First-principles data

Pt₂AgSe₄ (#141), Pd_Pt, 1 of 8 replaced
functional: r²SCAN
a-axis length: 7.612 angstrom
unit-cell parameter c: 10.77 angstrom
average distance from the dopant site to its 6 nearest neighbors: 2.566 angstrom
volume change per atom: -0.018 %

MgV2O4 (I41/amd), Pb substituting for V, 1 in 8
functional: r²SCAN
density of states N(E) averaged over approximately EF ± 0.4 eV: 0.336 states/eV per atom
spin polarization near the Fermi level: 10.61 %
total magnetic moment per cell: 1.045 μ_B
max. atomic spin moment ms: 1.581 μ_B

YAgS₂ (#156)
functional: r²SCAN
CBM effective mass: 0.93 m_e

Sr₃AlO₄H (#140), Va_O (q = 0), calculated in a cell of 36 atoms
functional: vdW-DF-C09
calculated largest Eg near the Fermi energy: 2.264 eV
calculated energy gap between occupied and unoccupied states: 2.264 eV

CrW₅Pt₂ (#115)
functional: optB86b-vdW
remark: doubtful: it includes the strain energy of another functional's geometry
enthalpy of formation: 0.02 eV atom⁻¹

ZnCdMnNbO6 (P1)
functional: PBEsol
Voigt-Reuss-Hill Poisson ratio ν_VRH: 0.305
polycrystalline longitudinal sound velocity: 5.955 km/s
polycrystalline shear wave velocity: 3.154 km/s
Debye temperature ΘD from the average sound velocity: 469.3 K

CaLa2As2 (P4/mbm)
functional: PBEsol
incompressibility: 63 GPa

KRbAl₂As₂O (#2)
functional: mBEEF
CBM effective mass: 0.35 m_e

La₄Te₇ (#35), Br_Te (5-fold site), 1 of 21 replaced
functional: r²SCAN
remark: doubtful
substitution energy E_sub: -0.49 eV

Cd₃Zn₃S₅Se (#1), Al_Zn (site 1 of 3), 1 of 6 replaced
functional: LDA
calculated largest Eg near the Fermi energy: 0.819 eV
calculated energy gap between occupied and unoccupied states: 0.000 eV

Sr₂TeH₂(100) slab (#139), 8.2 Å thin film
functional: r²SCAN
z_max − z_min of the slab's atomic positions: 6.222 angstrom
minimum distance between any two atoms: 2.313 angstrom

Mo₂Se₃Te (#10)
functional: HSE06+D3
calculated min. direct gap: 1.534 eV
experiment: Mo2Se3Te (alloy, P63/mmc): optical gap = 1.42 eV (1 layer, photoluminescence peak)

Y₂Ga₃Al₃ (#166)
functional: PBEsol
remark: without LO-TO splitting
highest optical phonon frequency at Γ: 321 cm⁻¹

BaYB₁₂ (#123), Va_B (q = 0) (site 1 of 3), calculated in a cell of 28 atoms
functional: PBEsol
density of states N(E) averaged over approximately EF ± 0.4 eV: 0.182 states/eV per atom

LaFeIrSi₂(100) slab (#119), 6.1 Å thin film
functional: r²SCAN
calculated bandgap: 0.00 eV

MgHg₄Te₅ (#8)
functional: HSE06
calculated largest Eg near the Fermi energy: 0.272 eV
calculated energy gap between occupied and unoccupied states: 0.272 eV